Calculations on Ge<sub>2</sub>VSbTe<sub>5</sub> (P3m1) with HSEsol yield a magnetization M of 0.22 μB per atom.

Calculations on K5Fe3O6 (I-42d) with PBE+U yield a volume of 18.8 Å^3/atom.

Calculations on HfZr<sub>3</sub>O<sub>8</sub> (P-42m) with r²SCAN yield a volume of 11.2 Å^3/atom.

Calculations on Al<sub>2</sub>S<sub>3</sub> (Cc) (ε<sub>biax</sub> = -4.5% in the (001) plane) with MACE-MPA-0+D3(BJ) (machine-learned potential) yield a volume of 19.8 Å^3/atom.

Calculations on Sr<sub>2</sub>BiNbO<sub>6</sub> (P4/mmm) with r²SCAN yield a density of states within about 0.2 eV of the Fermi energy of 0.128 states/eV per atom.

With r2SCAN+SOC, we obtain for MgCd<sub>4</sub>Se<sub>2</sub>Te<sub>3</sub> (I-4m2) a volume of 32.0 Å^3/atom.

Calculations on PdRu5GeSi5 (P4mm) with GGA-PBEsol yield a formation energy per atom of -0.44 eV atom⁻¹.

With SCAN, we obtain for HfNbV<sub>2</sub>O<sub>8</sub> (P2/m) a density of states within about 0.4 eV of the Fermi energy of 0.313 states/eV per atom, a spin polarisation near the Fermi level of 91.80 % and a largest atomic spin magnetic moment of 1.390 μB.

Calculations on a sheet of TiSnF8 (-2% biaxial strain in its plane) with GGA-PBE yield a strain energy of 9.888 meV atom⁻¹ and an average in-plane stress σ<sub>2D</sub> (+ tensile, − compressive) of -2.440 N/m.

Calculations on Ba<sub>2</sub>SrHfTi<sub>2</sub>O<sub>9</sub> (Cmmm) (ε<sub>biax</sub> = -1% in the (001) plane) with r²SCAN yield a calculated E<sub>g</sub> of 2.57 eV.

Calculations on Sr<sub>2</sub>NiMoO<sub>6</sub> (I4/m) (+3% [100] uniaxial strain, lateral dimensions fixed) with GGA-PBEsol yield a magnetization M of 0.20 μB per atom.

With SCAN, we obtain for IrNiSi<sub>4</sub> (R-3m) a density of states within about 0.2 eV of the Fermi energy of 0.200 states/eV per atom.

With GGA-PBE, we obtain for InGaPAs (Cm) (-0.75% biaxial strain in the (001) plane) a strain energy of 1.039 meV atom⁻¹ and an average in-plane normal stress (+ tensile, − compressive) of -0.837 GPa.

Calculations on NaAg2SbS4 (I-42m) (at 6 GPa) with WC yield a calculated E<sub>g</sub> of 0.00 eV.

Experimentally, Ti (P63/mmc) has a shear modulus of 44.8 GPa (99.0% Ti) and a Young's modulus of 116 GPa (ultrasonic pulse-echo). Calculations on Ti (Fm-3m) with DFT-LDA yield a density of states within about 0.2 eV of the Fermi energy of 1.575 states/eV per atom, an avg. Fermi velocity v<sub>F</sub> of 3.776 10⁵ m/s, a G<sub>H</sub> of 30.06 GPa, a VRH-averaged elastic modulus E of 83.47 GPa, an elastic constant C<sub>11</sub> of 140.8 GPa and an elastic constant C<sub>12</sub> of 116.3 GPa.

With r²SCAN, we obtain for Ba<sub>3</sub>Mn<sub>2</sub>O<sub>8</sub> (R-3m) a largest atomic spin magnetic moment of 1.681 μB.